Calculated properties

1. Rb₂TlPO₄ (space group I4̄2m): HSEsol calculated smallest direct gap 4.581 eV, hole mass (harmonic mean over directions) 2.752 m_e
2. HfNb₅C₃N₃ (space group P3m1): r2SCAN meta-GGA calculated band gap 0.00 eV
3. Sr₃VO₄ (space group P2/c): HISS volume 15.0 Å³ per atom
4. Ba₂SnO₄ (space group Pbam): MACE-MPA-0 (machine-learned potential) volume 17.7 Å³ per atom [experiment: Ba2SnO4 (I4/mmm): volume 16.17 Å³/atom (diffraction)]
5. GaAlN2 (space group Pmn21): r2SCAN meta-GGA lattice constant a 3.145 Å, lattice constant b 5.449 Å, lattice constant c 5.090 Å, density 4.748 g/cm³, mean distance to the nearest neighbour 1.899 Å, shortest distance from Ga to its first shell of neighbours 1.939 Å
6. Ca2AuO2Br (space group R-3m), -4.5% biaxial strain in the (0001) plane, other dimensions held: AM05 calculated band gap 2.92 eV
7. AgCo₂Al₃ (space group P4/mmm): DFT-LDA formation energy -0.48 eV per atom
8. PdS₂Cl₆ (space group P1̄), P = 1 GPa: PBEsol+DMFT largest lasting moment of a d shell in the paramagnet 0.017 μB, largest instantaneous moment of a d shell 0.810 μB